Q: What does GGA-PBE give for hafnia (HfO$_2$) (space group P4$_2$/nmc)?
A: The volume per atom is 11.3 Å³/atom.
In the lab, HfO2 (P21/c) shows a volume of 11.53 Å³/atom (diffraction).

Task: estimate the SevenNet-0 (machine-learned potential) result for Ga$_2$Al$_3$As$_4$Bi (space group R3m).
Answer: volume per atom 25.2 Å³/atom

Q: What does PBE+U give for CuCoV2O7 (space group C2)?
A: The volume per atom is 13.9 Å³/atom.

Q: What does GFN1-xTB (tight binding) give for CoNi$_3$Si$_8$ (cobalt nickel silicide) (space group Cmmm) (+1.5% axial strain in the [010] direction)?
A: The volume per atom is 14.6 Å³/atom.